DFT results

orthorhombic ordered Si0.5Sn0.5 (Imm2) | GFN1-xTB (tight binding) | volume 28.7 Å³ per atom
ScInN2 (P4/mmm) | PBEsol | elastic constant C33 311.0 GPa | elastic constant C44 129.2 GPa | Poisson's ratio (Hill average) 0.242 | longitudinal speed of sound in a polycrystal 7.379 km/s | transverse speed of sound in a polycrystal 4.302 km/s | elastic Debye temperature 621.6 K
cubic Ca3GeAs (Pm-3m) | PW91 | Poisson's ratio (Hill average) 0.256 | longitudinal speed of sound in a polycrystal 4.677 km/s | transverse speed of sound in a polycrystal 2.677 km/s | elastic Debye temperature 276.1 K
antifluorite dirhodium phosphide | PBE | density of states within about 0.2 eV of the Fermi level 0.321 states/eV per atom | mean Fermi velocity 8.510 10⁵ m/s
niccolite (nickel monoarsenide) | PBEsol | lattice constant a 3.598 Å | lattice constant c 4.947 Å | density 8.001 g/cm³ | mean distance to the nearest neighbour 2.418 Å [measured: a = 3.6, c = 5 Å (NiAs type), density = 7.77 g/cm³ (NiAs type, X-ray density)]
rock-salt strontium monotelluride | PBEsol | lattice constant a 6.615 Å | density 4.938 g/cm³ | mean distance to the nearest neighbour 3.308 Å | mean distance from Sr to its 6 nearest neighbours 3.308 Å [measured: a = 6.659 Å (rock-salt (B1)), density = 4.83 g/cm³ (rock-salt)]
β-cristobalite silicon(IV) oxide (I-42d) | PBEsol | volume 15.3 Å³ per atom [measured: SiO2 (P3221): volume = 12.54 Å³/atom (diffraction)]
rhombohedral B2PSb (R3m), -1.5% [0001] uniaxial strain | PBEsol | elastic constant C13 49.88 GPa | elastic constant C33 336.3 GPa | elastic constant C44 101.5 GPa | energy relative to the unstrained cell 3.270 meV/atom | uniaxial stress, positive in tension -4.764 GPa | Poisson's ratio (Hill average) 0.178